First-principles data

HSE06 predicts that vanadium replacing magnesium (6-fold site) in ordered inverse spinel dimagnesium titanate (1 in 8) has a theoretical largest gap near EF of 2.863 eV, a theoretical gap between the highest occupied and lowest unoccupied levels of 1.832 eV, a cell spin magnetic moment of 3 Bohr magnetons and a largest on-site spin moment of 2.220 Bohr magnetons.
HSE06 gives sulfur replacing phosphorus in triclinic In₂GaPAs₂ [P1] (1 in 6) a theoretical largest gap near EF of 0.714 eV and a theoretical gap between the highest occupied and lowest unoccupied levels of 0.000 eV.
r²SCAN+rVV10 gives orthorhombic K₃AuSn₄ [Pmmn] a theoretical largest gap near EF of 0.593 eV and a theoretical gap between the highest occupied and lowest unoccupied levels of 0.593 eV.
r²SCAN+D4 predicts that gallium replacing copper in monoclinic Na₃Cu₂SbO₆ [C2/m] (1 in 6) (remark: not the ground state) has a theoretical largest gap near EF of 0.948 eV and a theoretical gap between the highest occupied and lowest unoccupied levels of 0.000 eV.
TPSSh predicts that lutetium replacing titanium in tetragonal strontium titanium oxide (1 in 8) has a theoretical largest gap near EF of 2.657 eV, a theoretical gap between the highest occupied and lowest unoccupied levels of 0.000 eV and a largest on-site spin moment of 0.077 Bohr magnetons. When undoped SrTiO3 (perovskite, I4/mcm) is measured, the band gap is 3.22 eV (single crystal, 8 K, photoluminescence).
HSE06 predicts that magnesium at a substitutional site in gray elemental selenium (5.56% Mg) has a theoretical largest gap near EF of 1.119 eV and a theoretical gap between the highest occupied and lowest unoccupied levels of 1.119 eV. As measured, undoped Se (grey (trigonal), P3121) has a band gap of 1.8 eV.
HSE06 gives silver replacing strontium (4-fold site) in orthorhombic SrHfO₃ (strontium hafnium oxide) [Cmcm] (1 in 8) a theoretical largest gap near EF of 4.085 eV, a theoretical gap between the highest occupied and lowest unoccupied levels of 1.491 eV, a cell spin magnetic moment of 1 Bohr magnetons and a largest on-site spin moment of 0.380 Bohr magnetons. In the lab, undoped SrHfO3 (cubic perovskite, Pm-3m) shows a band gap of 6.1 eV.
DD-PBE0 predicts that lead replacing scandium (site 2 of 5) in rhombohedral YSc₅InN₇ [R3m] (1 in 15) has a theoretical largest gap near EF of 0.668 eV, a theoretical gap between the highest occupied and lowest unoccupied levels of 0.480 eV, a cell spin magnetic moment of 1 Bohr magnetons and a largest on-site spin moment of 0.195 Bohr magnetons.